Computed values

RbLiLa2Se4 (rubidium lithium lanthanum selenide) [No. 63], at 600 K by r2SCAN+rVV10 → median phonon MFP for thermal transport 11 nm, median velocity of the phonons responsible for heat conduction 1.7 km s⁻¹, median heat-carrier lifetime 5.3 ps
NaCrGe2O6 pyroxene by r2SCAN+U → V/N 11.4 Å^3/atom [measured: volume 11.41 Å³/atom (295 K, diffraction)]
F4 Ge1 Mg1 [No. 5] by r2SCAN and r2SCAN+rVV10 → refractive index for light polarized at θ = 77° from z and φ = 0° from x 1.532, refractive index for light polarized at θ = 13° from z and φ = 180° from x 1.542, nb 1.580
cubic perovskite BaNbO3 [Pm-3m], at 300 K by r2SCAN (remark: metallic, and in good metals electrons carry most of the heat; the lattice part leaves out scattering by electrons, so may be too high) → electronic thermal conductivity from the Wiedemann–Franz law at 300 K 74 W/(m K), lattice heat conductivity 12 W/(m K), isotopically pure lattice thermal conductivity 12 W/(m K), polycrystalline lattice thermal conductivity (100 nm grain size) 7.6 W/(m K), lattice thermal diffusivity αL 4.8 mm²/s, constant-volume volumetric heat capacity ρc_v 2.45 MJ/(m³ K), anharmonic linewidth/frequency (heat-capacity-weighted, %) 1.3
ThNF [R-3m] by r2SCAN → high-frequency dielectric constant ε∞ 4.92, phonon contribution to the static permittivity 13.8, optical refractive index 2.22, birefringence Δn 0.269, reflectance in the transparent region below the gap 0.143, αel 6.37 Å³ per formula unit
Cl2 O3 Rb1 Se1 Y1 [No. 2], holes by HSE06 + spin-orbit coupling (remark: The holes are so heavy that they may hop rather than move in bands, which the calculation assumes) → S at carrier concentration 1e+18 cm⁻³ and T = 600 K 787 μV K⁻¹, S at carrier concentration 1e+19 cm⁻³ and T = 600 K 588 μV K⁻¹, S at carrier concentration 1e+20 cm⁻³ and T = 600 K 390 μV K⁻¹, S at carrier concentration 1e+21 cm⁻³ and T = 600 K 196 μV K⁻¹
Sr2LaF7 (strontium lanthanum fluoride) [No. 156] by r2SCAN → static dielectric constant 11.4
Mg3Nb6O11 (magnesium niobium oxide) [No. 164], at 600 K by r2SCAN → 100 × F_cubic/F_harmonic at classical thermal displacements 18, 4ph percentage of the scattering rate of heat-carrying modes 4, percentage of lattice thermal conductivity from wave-like tunnelling 6